Simulation summary

Q: What does r2SCAN meta-GGA give for CoO3Sn (R-3) (-2% uniaxial strain along [0001])?
A: The atomic volume is 11 Å3/atom.

Q: What does r2SCAN-L give for C2CaFe2 (I4/mmm) (at 6 GPa)?
A: The atomic volume is 11 Å3/atom.

Task: estimate the PET-MAD-S 1.6 (machine-learned potential) result for Al4AsNP2 (Pmm2).
Answer: atomic volume 18 Å3/atom

Q: What does HSE06+D3 give for C18H10Cl2O2S2 (P-1)?
A: The calculated minimum direct energy gap is 2.081 eV.
Measurements on it find an optical gap of 2.08 eV (295 K, optical spectroscopy).

Q: What does DFT (PBEsol) give for GeSi5 (C222) (-1.5% biaxial strain in the (001) plane)?
A: The atomic volume is 20 Å3/atom.

Task: estimate the EAM (force field) result for Pt4W (I4/m) (+2.4% biaxial strain in the (110) plane).
Answer: atomic volume 16 Å3/atom

Q: What does r2SCAN+SOC give for CuNpOSb (P4/nmm)?
A: The total magnetic moment per atom is 0.8 μB/atom.

Task: estimate the mBJ result for Al3Ga2N5 (Imm2) (remark: doubtful).
Answer: directional harmonic mean hole mass ⟨1/mh*⟩⁻¹ 0.975 mₑ